- Cd1 P2 Si1 in I-42d: r2SCAN frequency-pressure slope of the highest phonon mode 8.7 cm-1/GPa, Grueneisen coefficient of the highest-lying vibrational mode 1.51, minimum mode Grüneisen parameter for frequencies at or above 50 cm-1 -1.1, volumetric elastic modulus 83 GPa; vs experiment: bulk modulus 97 GPa (chalcopyrite)
- Sn7GeO16 in Immm: r2SCAN frequency-pressure slope of the highest phonon mode 6.1 cm-1/GPa, Grueneisen coefficient of the highest-lying vibrational mode 1.59, minimum mode Grüneisen parameter for frequencies at or above 50 cm-1 -6.0, volumetric elastic modulus 206 GPa
- CuGeON in Pmc21: r2SCAN frequency-pressure slope of the highest phonon mode -3.2 cm-1/GPa, Grueneisen coefficient of the highest-lying vibrational mode -0.26, minimum mode Grüneisen parameter for frequencies at or above 50 cm-1 -1.0, volumetric elastic modulus 74 GPa
- Co2 Nb3 Si1 in Fd-3m: r2SCAN (remark: In frozen waves, with the same functional and other k-points, the mode nearest to the one at 284 cm⁻¹ lies at 272, so that frequency is doubtful) frequency-pressure slope of the highest phonon mode 3.2 cm-1/GPa, Grueneisen coefficient of the highest-lying vibrational mode 1.59, minimum mode Grüneisen parameter for frequencies at or above 50 cm-1 -0.4, volumetric elastic modulus 202 GPa
- Cu4 La3 O2 P4 in I4/mmm: r2SCAN frequency-pressure slope of the highest phonon mode 3.5 cm-1/GPa, Grueneisen coefficient of the highest-lying vibrational mode 0.75, minimum mode Grüneisen parameter for frequencies at or above 50 cm-1 0.75, volumetric elastic modulus 95 GPa
- CuS2 in Pnnm: r2SCAN frequency-pressure slope of the highest phonon mode 3.0 cm-1/GPa, Grueneisen coefficient of the highest-lying vibrational mode 0.50, minimum mode Grüneisen parameter for frequencies at or above 50 cm-1 0.4, volumetric elastic modulus 85 GPa; vs experiment: CuS2 (Pa-3): bulk modulus 99 GPa (powder, synchrotron X-ray diffraction in a diamond anvil cell to 29.6 GPa)
- Pt8 Ti1 in I4/mmm: r2SCAN frequency-pressure slope of the highest phonon mode 2.3 cm-1/GPa, Grueneisen coefficient of the highest-lying vibrational mode 2.74, minimum mode Grüneisen parameter for frequencies at or above 50 cm-1 2.1, volumetric elastic modulus 264 GPa
- Al1 Co6 Ge1 in P4/mmm: r2SCAN frequency-pressure slope of the highest phonon mode 3.1 cm-1/GPa, Grueneisen coefficient of the highest-lying vibrational mode 1.66, minimum mode Grüneisen parameter for frequencies at or above 50 cm-1 1.0, volumetric elastic modulus 191 GPa
- Co1 Nb4 Ni1 in I422: r2SCAN frequency-pressure slope of the highest phonon mode 2.7 cm-1/GPa, Grueneisen coefficient of the highest-lying vibrational mode 1.74, minimum mode Grüneisen parameter for frequencies at or above 50 cm-1 0.7, volumetric elastic modulus 206 GPa
- Mg2 N2 Zn1 in I4/mmm: r2SCAN frequency-pressure slope of the highest phonon mode 4.4 cm-1/GPa, Grueneisen coefficient of the highest-lying vibrational mode 0.71, minimum mode Grüneisen parameter for frequencies at or above 50 cm-1 0.1, volumetric elastic modulus 118 GPa
- A-type Y2O3 in P-3m1: r2SCAN frequency-pressure slope of the highest phonon mode 4.2 cm-1/GPa, Grueneisen coefficient of the highest-lying vibrational mode 1.24, minimum mode Grüneisen parameter for frequencies at or above 50 cm-1 0.8, volumetric elastic modulus 147 GPa; vs experiment: Y2O3 (Ia-3): bulk modulus 145 GPa
- CsCl-type ErCd: r2SCAN frequency-pressure slope of the highest phonon mode 3.3 cm-1/GPa, Grueneisen coefficient of the highest-lying vibrational mode 1.90, minimum mode Grüneisen parameter for frequencies at or above 50 cm-1 1.9, volumetric elastic modulus 66 GPa
- half-Heusler YNiBi in F-43m: r2SCAN frequency-pressure slope of the highest phonon mode 4.0 cm-1/GPa, Grueneisen coefficient of the highest-lying vibrational mode 1.93, minimum mode Grüneisen parameter for frequencies at or above 50 cm-1 1.9, volumetric elastic modulus 88 GPa
- In3 Mg1 Sr1 in I-4m2: r2SCAN frequency-pressure slope of the highest phonon mode 8.1 cm-1/GPa, Grueneisen coefficient of the highest-lying vibrational mode 1.67, minimum mode Grüneisen parameter for frequencies at or above 50 cm-1 1.3, volumetric elastic modulus 42 GPa
- kesterite-type Cu2ZnSnS4: r2SCAN frequency-pressure slope of the highest phonon mode 6.2 cm-1/GPa, Grueneisen coefficient of the highest-lying vibrational mode 1.39, minimum mode Grüneisen parameter for frequencies at or above 50 cm-1 -0.4, volumetric elastic modulus 77 GPa; vs experiment: bulk modulus 74 GPa (ordered kesterite, 300 K, high-pressure powder XRD)
- Se4 V3 in C2/m: r2SCAN frequency-pressure slope of the highest phonon mode 5.4 cm-1/GPa, Grueneisen coefficient of the highest-lying vibrational mode 1.34, minimum mode Grüneisen parameter for frequencies at or above 50 cm-1 0.6, volumetric elastic modulus 71 GPa
- As7 Ga8 N1 in F-43m: r2SCAN frequency-pressure slope of the highest phonon mode 8.5 cm-1/GPa, Grueneisen coefficient of the highest-lying vibrational mode 1.65, minimum mode Grüneisen parameter for frequencies at or above 50 cm-1 -1.4, volumetric elastic modulus 77 GPa
- Ba1 Pt2 S3 in P41212: r2SCAN frequency-pressure slope of the highest phonon mode 9.1 cm-1/GPa, Grueneisen coefficient of the highest-lying vibrational mode 1.44, minimum mode Grüneisen parameter for frequencies at or above 50 cm-1 -0.9, volumetric elastic modulus 70 GPa
- Al4 Ga2 O9 in P-3c1: r2SCAN frequency-pressure slope of the highest phonon mode 3.9 cm-1/GPa, Grueneisen coefficient of the highest-lying vibrational mode 1.17, minimum mode Grüneisen parameter for frequencies at or above 50 cm-1 0.73, volumetric elastic modulus 249 GPa
- Ag3SbS4 in I-42m: r2SCAN frequency-pressure slope of the highest phonon mode 6.6 cm-1/GPa, Grueneisen coefficient of the highest-lying vibrational mode 1.05, minimum mode Grüneisen parameter for frequencies at or above 50 cm-1 0.3, volumetric elastic modulus 54 GPa
- Nb4 Ni1 P1 in P4/mcc: r2SCAN frequency-pressure slope of the highest phonon mode 3.3 cm-1/GPa, Grueneisen coefficient of the highest-lying vibrational mode 1.83, minimum mode Grüneisen parameter for frequencies at or above 50 cm-1 1.1, volumetric elastic modulus 206 GPa
- C1 Tl1 Zr2 in P63/mmc: r2SCAN frequency-pressure slope of the highest phonon mode 4.8 cm-1/GPa, Grueneisen coefficient of the highest-lying vibrational mode 1.05, minimum mode Grüneisen parameter for frequencies at or above 50 cm-1 0.98, volumetric elastic modulus 124 GPa
- KBe2B3O7 in C2/c: r2SCAN frequency-pressure slope of the highest phonon mode 6.0 cm-1/GPa, Grueneisen coefficient of the highest-lying vibrational mode 0.19, minimum mode Grüneisen parameter for frequencies at or above 50 cm-1 -0.31, volumetric elastic modulus 47 GPa
- Cu1 Ga1 Se1 Te1 in Cc: r²SCAN+rVV10 frequency-pressure slope of the highest phonon mode 5.9 cm-1/GPa, Grueneisen coefficient of the highest-lying vibrational mode 1.61, minimum mode Grüneisen parameter for frequencies at or above 50 cm-1 -1.2, volumetric elastic modulus 65 GPa
- Mg1 O5 Te2 in Pbcn: r2SCAN frequency-pressure slope of the highest phonon mode 8.2 cm-1/GPa, Grueneisen coefficient of the highest-lying vibrational mode 0.65, minimum mode Grüneisen parameter for frequencies at or above 50 cm-1 -2.2, volumetric elastic modulus 65 GPa
- CuAu-ordered In0.5Ga0.5Sb: r²SCAN+rVV10 frequency-pressure slope of the highest phonon mode 5.2 cm-1/GPa, Grueneisen coefficient of the highest-lying vibrational mode 1.24, minimum mode Grüneisen parameter for frequencies at or above 50 cm-1 1.24, volumetric elastic modulus 50 GPa
- Mn3V2O8 in Cmce: r²SCAN+U frequency-pressure slope of the highest phonon mode 2.3 cm-1/GPa, Grueneisen coefficient of the highest-lying vibrational mode 0.30, minimum mode Grüneisen parameter for frequencies at or above 50 cm-1 -0.1, volumetric elastic modulus 112 GPa; vs experiment: bulk modulus 116 GPa (high-pressure XRD to 12 GPa)
- Ag2 Hg1 Si1 Te4 in I-42m: r²SCAN+rVV10 frequency-pressure slope of the highest phonon mode 8.3 cm-1/GPa, Grueneisen coefficient of the highest-lying vibrational mode 1.14, minimum mode Grüneisen parameter for frequencies at or above 50 cm-1 -0.2, volumetric elastic modulus 48 GPa
- F2 O1 Se1 Sm2 in P63/m: r2SCAN frequency-pressure slope of the highest phonon mode 4.1 cm-1/GPa, Grueneisen coefficient of the highest-lying vibrational mode 0.73, minimum mode Grüneisen parameter for frequencies at or above 50 cm-1 0.2, volumetric elastic modulus 93 GPa
- L12 Mn3Sb in Pm-3m: r2SCAN frequency-pressure slope of the highest phonon mode 5.9 cm-1/GPa, Grueneisen coefficient of the highest-lying vibrational mode 1.86, minimum mode Grüneisen parameter for frequencies at or above 50 cm-1 1.7, volumetric elastic modulus 69 GPa
- Cr2 O7 Rb2 in C2/c: r2SCAN frequency-pressure slope of the highest phonon mode 6.3 cm-1/GPa, Grueneisen coefficient of the highest-lying vibrational mode 0.12, minimum mode Grüneisen parameter for frequencies at or above 50 cm-1 -0.26, volumetric elastic modulus 19 GPa
- LaAlGe in I41md: r2SCAN frequency-pressure slope of the highest phonon mode 6.4 cm-1/GPa, Grueneisen coefficient of the highest-lying vibrational mode 1.34, minimum mode Grüneisen parameter for frequencies at or above 50 cm-1 1.32, volumetric elastic modulus 74 GPa